Compound  Symmetry  System  Theory  Remark  Calculated band gap [eV]  measured
Hf$_{2}$Ni$_{3}$Si$_{4}$  Cmce, #64  -  r2SCAN  -  0.00  -
zinc-blende GaN  F-43m  -  HSE06@PBE  -  2.74  band gap = 3.3 eV (cubic)
Ti2CN  Pmm2  +0.8% uniaxial strain along [010]  PBEsol  -  0.00  -
scandium tantalate (ScTaO$_{4}$)  P$\bar{4}$m2, #115  -  HSEsol  -  3.99  -
Ba4Hf2ZrTiO12  I4mm  -1.5% uniaxial strain along [100]  PBE  -  2.66  -
Cd2Zn2S3Se  P3m1  -  r2SCAN  -  1.24  -
Ga$_{2}$B$_{2}$N$_{3}$Sb  Amm2, #38  -  PBE  -  0.00  -
Sc2AlGaSb4  P4/mmm  -  HSE06  -  0.00  -
ordered Ta$_{0.5}$Nb$_{0.5}$P  Imm2, #44  +1.5% shear strain between [010] and [001]  PBE  -  0.00  -
Ta$_{5}$Hf$_{3}$C$_{8}$  R$\bar{3}$m, #166  -  rev-vdW-DF2  -  0.00  -
ordered MoS$_{0.5}$Se$_{1.5}$  P3m1, #156  -0.75% biaxial strain in the (0001) plane  PBE+D3(BJ)  -  0.68  -
HfSnO4  P-4m2  at 20 GPa  HSE06  -  3.75  -
Cu$_{4}$TiS$_{4}$  I$\bar{4}$2m, #121  -  PBE  -  1.43  -
Zr3Ge3Si6N16  P1  -  HSE06@PBE  -  4.20  -
PtFe$_{3}$  P4/mmm, #123  on the lattice of MnFe3  WC  -  0.00  -
BiSbS$_{3}$  R3m, #160  -  LDA  doubtful: the gap is so narrow that the bands may be crossed or inverted  0.07  -
In$_{3}$ScO$_{6}$  R3, #146  +4.5% shear strain between [1-100] and [11-20]  PBEsol  -  1.90  -
Na3OCl  Pm-3m  +1% biaxial strain in the (001) plane  r2SCAN  -  2.68  -
h-BN-type magnesium oxide  -  +1.5% uniaxial strain along [0001]  GW (G₀W₀@PBE)  -  5.37  unstrained MgO (Fm-3m): band gap = 7.8 eV
spinel CdIn2O4  Fd-3m  -  vdW-DF-C09  -  0.88  -
lanthanum dititanate (La$_{2}$Ti$_{2}$O$_{7}$)  Cmc2$_{1}$, #36  +2.4% shear strain between [010] and [100]  LDA  -  2.74  unstrained La2Ti2O7 (monoclinic perovskite, P21): band gap = 3.8 eV
SrAl$_{2}$TiO$_{6}$  P4/mmm, #123  on the lattice of SrAl2ZrO6  HSE03  -  1.01  -
rocksalt barium selenide  Fm$\bar{3}$m, #225  +1.6% biaxial strain in the (001) plane  HSE06  -  2.93  unstrained BaSe (NaCl type, Fm-3m): band gap = 3.42 eV (single crystal, 2 K, indirect, X conduction band to Γ valence band)
zirconium silicate (ZrSiO$_{4}$)  P$\bar{3}$m1, #164  -  optB88-vdW  -  3.73  ZrSiO4 (phase not stated): band gap = 6.5 eV (approximate)
Pb$_{3}$SnTe$_{4}$  Cmmm, #65  -  LDA  -  0.20  -
antimony trisulfide (Sb$_{2}$S$_{3}$)  -  nanosheet  HSE03  -  1.65  -
ordered Sc$_{0.5}$Ga$_{0.5}$N  R$\bar{3}$m, #166  +1% biaxial strain in the (10-10) plane  optB88-vdW  -  1.55  -
LaIrSi$_{3}$  I4mm, #107  -2.25% biaxial strain in the (110) plane, other dimensions held  vdW-DF-cx  -  0.00  unstrained LaIrSi3 (I4mm): band gap = 0 eV (a metal, no gap)
Sn$_{2}$LaTaO$_{6}$  C2/m, #12  -  SCAN  -  1.78  -
Sc2PtPd  Fm-3m  -  PBE  -  0.00  -
Rb$_{2}$AgPO$_{4}$  P2$_{1}$/m, #11  at 6 GPa  PBEsol  -  2.44  -
titanium dioxide (TiO$_{2}$)  Fd$\bar{3}$m, #227  +2.4% biaxial strain in the (001) plane, other dimensions held  LAK  -  3.53  unstrained TiO2 (phase not stated): band gap = 3.2 eV (bulk)